Simulation summary

ordered Cd₀.₂₅Zn₀.₇₅Te (Pm, No. 6) by DFT (PBEsol) -> volume 29.3 Å³/atom
BaFe₂S₃ (Cmcm, No. 63) by CHGNet 0.3.0 (machine-learned potential) -> volume 20.9 Å³/atom; vs lab value: volume = 21.70 Å³/atom (diffraction)
Zr₂CN (P4/mmm, No. 123) by PET-OMat-S (machine-learned potential) -> volume 12.6 Å³/atom
B20 cobalt monosilicide by revPBE -> volume 11.0 Å³/atom
NaCl-type cadmium(II) selenide by DFT (PBEsol) -> volume 22.2 Å³/atom; vs lab value: CdSe (P63mc): volume = 28.05 Å³/atom (diffraction)
LiMnVO₄ (Cmcm, No. 63) by PBE+U -> volume 11.8 Å³/atom; vs lab value: volume = 11.45 Å³/atom (297 K, diffraction)
Ge5Sn (I-4m2) by DFT-LDA -> volume 24.1 Å³/atom
Cd3Se2Te (P-3m1) by r2SCAN meta-GGA -> volume 24.7 Å³/atom
Ta2W2CN (P2/m), -1.5% uniaxial strain along [100] by MACE-MPA-0 (machine-learned potential) -> volume 12.9 Å³/atom
Ag2BiO3 (Pc) by DFT (PBEsol) (remark: doubtful: it relaxed to a cell whose proportions differ from the given one's by over 8%) -> volume 15.0 Å³/atom; vs lab value: volume = 14.99 Å³/atom (diffraction)
PbTa2O6 (Pnma), -0.8% uniaxial strain along [001] by PET-OMAD-S (machine-learned potential) -> volume 13.3 Å³/atom
Ta₅WN₃ (Cm, No. 8), -2% biaxial strain in the (100) plane by DFT (PBE) -> volume 13.0 Å³/atom